Computed values

PW91+SOC predicts that ScGaN2 [P3m1] has a computed lowest direct bandgap of 2.331 eV. GW (G0W0@PBEsol) predicts that zinc-blende ZnS [F-43m] has a computed lowest direct bandgap of 3.369 eV. In the lab, ZnS (F-43m) shows a band gap of 3.54 eV (β, 300 K). optB88-vdW gives β-zirconium nitride chloride (at a pressure of 4.5 GPa) a computed lowest direct bandgap of 2.203 eV. Experimentally, ZrNCl (R-3m) at ambient pressure has a smallest direct gap of 3.4 eV (at an unstated temperature, by optical absorption). PBEsol+D3 gives Al3SbAs2 [I-4m2] a computed lowest direct bandgap of 1.201 eV. GGA-PBE gives ZnCdSSe [R3m] (constrained to the HgZnSSe lattice) a computed lowest direct bandgap of 0.524 eV. Experimentally, Cd0.5Zn0.5S0.5Se0.5 (wurtzite, P63mc) has a band gap of 2.43 eV (film, 300 K, optical transmission). GW (G0W0@PBEsol) predicts that cubic zinc telluride (ε$_{biax}$ = +1% in the (111) plane) has a computed lowest direct bandgap of 2.080 eV. Measurements on unstrained ZnTe (F-43m) find a band gap of 2.26 eV (bulk). GGA-PBEsol gives zinc-blende InP [F-43m] (at 4 GPa) a computed lowest direct bandgap of 0.844 eV. Experimentally, InP (sphalerite, F-43m) at ambient pressure has a band gap of 1.35 eV (at Γ). HSE06@PBE gives B1 magnesia (at a pressure of 4.5 GPa) a computed lowest direct bandgap of 6.759 eV. In experiments on MgO (rocksalt, Fm-3m) at ambient pressure, the band gap is 7.77 eV (300 K). GW (G0W0@PBE) gives B3 zinc(II) oxide (ε_[001] = -2%, uniaxial) a computed lowest direct bandgap of 1.768 eV. As measured, unstrained ZnO (zinc blende, F-43m) has a band gap of 3.27 eV. GGA-PBEsol gives HfAlCN [P3m1] a computed lowest direct bandgap of 0.220 eV. HSE06@PBE gives KTaO$_{3}$ (KTO) [Pm-3m] (at a pressure of 5 GPa) a computed lowest direct bandgap of 4.583 eV. When KTaO3 (Pm-3m) at ambient pressure is measured, the smallest direct gap is 4.35 eV (single crystal, spectroscopic ellipsometry). DFT-LDA gives wurtzite aluminum nitride (ε$_{biax}$ = +1% in the (0001) plane) a computed lowest direct bandgap of 4.158 eV. In the lab, unstrained AlN (P63mc) shows a band gap of 6.28 eV.